| compound | space group | case | experiment | theory | volume per atom [Å³/atom] |
|---|---|---|---|---|---|
| RhRu<sub>6</sub> | R-3m | - | - | SG4 | 13 |
| B1 indium(III) arsenide | - | at 4 GPa | InAs (F-43m) at ambient pressure: volume 27.79 Å³/atom (diffraction) | BLYP | 24 |
| Mg4SnSiO8 | P3m1 | - | - | PET-OMAD-S (machine-learned potential) | 11 |
| Nb3WSeTe7 | R3m | - | - | r2SCAN+rVV10 | 26 |
| InBi<sub>4</sub>Se<sub>7</sub> | P-3m1 | -1% biaxial strain in the (0001) plane | - | rVV10 | 29 |
| BaVAs2O8 | C2/m | at 15 GPa | BaVAs2O8 (P21/c) at ambient pressure: volume 13.99 Å³/atom (diffraction) | r2SCAN | 12 |
| TiSHCl | R3m | - | - | rVV10 | 15 |
| C<sub>2</sub>As<sub>2</sub>F<sub>12</sub>N<sub>2</sub>Te<sub>4</sub> | P2<sub>1</sub>/c | at 4 GPa | - | BEEF-vdW | 17 |
| AuAg<sub>4</sub>Zn<sub>4</sub> | I4/mmm | - | - | HSE06 | 16 |
| α-yttrium pyrosilicate | - | -1% uniaxial strain along [001] | unstrained Y2Si2O7 (P-1): volume 11.89 Å³/atom (diffraction) | r2SCAN | 12 |
| La<sub>3</sub>LuRu<sub>4</sub>Sn<sub>2</sub> | Amm2 | - | - | PBEsol | 22 |
| Ti<sub>3</sub>Mo<sub>4</sub> | I4/mmm | - | - | HSEsol | 15 |
| Ag<sub>2</sub>NiAu | P4/mmm | at 6 GPa | - | LDA | 14 |
| L12 CoPt<sub>3</sub> | - | - | volume 14.06 Å³/atom (diffraction) | HSE06 | 15 |
| Mg<sub>2</sub>PSb<sub>3</sub> | Cmc2<sub>1</sub> | - | - | PET-MAD-S 1.6 (machine-learned potential) | 31 |
| inverse Heusler Ti2FeGa | F-43m | - | - | PBEsol | 13 |